- GeS2 (I-42d): PBEsol+D3(BJ) (remark: doubtful: it relaxed to a cell whose proportions differ from the given one's by over 8%) volume 21.5 A^3/atom [lab value: volume 22.88 Å³/atom (diffraction)]
- LaCoSi2 (Cmcm, #63): PET-OMat-S (machine-learned potential) volume 18.0 A^3/atom
- coesite (silicon(IV) oxide), biaxial ε_∥ = -0.8%, (010) plane: HSE volume 11.4 A^3/atom [lab value: unstrained SiO2 (C2/c): volume 11.45 Å³/atom (diffraction)]
- BeHgGe2As4 (I-42m): optPBE-vdW volume 23.6 A^3/atom
- VWTi2C4 (R-3m, #166): MACE-MPA-0 (machine-learned potential) volume 9.8 A^3/atom
- C12H8N2Te4 (P-1), at 2 GPa: r2SCAN+D3(BJ) volume 11.8 A^3/atom
- TaV2CrN4 (R3m): PET-OMat-S (machine-learned potential) volume 9.3 A^3/atom
- Sr2GaP2O8F2 (P21/c, #14), biaxial ε_∥ = +0.75%, (001) plane: r²SCAN volume 12.9 A^3/atom